Simulation summary

Q: What does r²SCAN give for molybdenum nitride (Mo3N4) (C2/m, no. 12)?
A: The calculated band gap is 0.0 eV.

Q: What does HSE give for sodium silver palladium selenide (NaAgPdSe2) (Cmc21, no. 36)?
A: The calculated band gap is 0.4 eV.

Task: estimate the r²SCAN result for scandium manganese rhodium silicide (Sc4MnRh6Si6) (Im-3m, no. 229).
Answer: calculated band gap 0.0 eV

Q: What does r²SCAN give for gold tantalum oxide (AuTaO4) (P21/c, no. 14)?
A: The calculated band gap is 0.6 eV.

Task: estimate the r²SCAN result for SrPtAs2O5 (Pnma).
Answer: calculated band gap 2.8 eV

Task: estimate the HSE result for CsMn4AsS3 (Cmcm).
Answer: calculated band gap 2.7 eV

Task: estimate the HSE result for zirconium technetium oxide (ZrTcO4) (P-421m, no. 113).
Answer: calculated band gap 2.3 eV

Q: What does r²SCAN give for silver hafnium titanium oxide (Ag2HfTiO5) (I4/mmm, no. 139)?
A: The calculated band gap is 0.5 eV.

Task: estimate the DD-r²SCANH with spin-orbit coupling result for barium antimonide (Ba3Sb2) (Pnma, no. 62).
Answer: calculated band gap 1.1 eV

When YVO4 (zircon, I41/amd) is measured, the band gap is 3.8 eV (single crystal, optical absorption and reflectance).
Q: What does HSE give for YVO4 (P21/c)?
A: The calculated band gap is 4.9 eV.

Task: estimate the r²SCAN+rVV10 result for CoScVS4 (I-42d).
Answer: calculated band gap 0.3 eV

Task: estimate the r²SCAN+U result for CuFeSc2O5 (P63/mmc).
Answer: calculated band gap 1.0 eV

Task: estimate the HSE result for gadolinium indium oxide (Gd3InO6) (R-3, no. 148).
Answer: calculated band gap 5.0 eV

As measured, BiCrO3 (monoclinic distorted perovskite, C2/c) has a band gap of 1.4 eV (powder, soft X-ray emission and absorption).
Task: estimate the HSE result for BiCrO3 (R3c).
Answer: calculated band gap 3.4 eV

Task: estimate the r²SCAN result for intermetallic PdPt9 (P4/m, no. 83).
Answer: calculated band gap 0.0 eV

Q: What does HSE give for AgAsO3 (R-3, no. 148)?
A: The calculated band gap is 2.2 eV.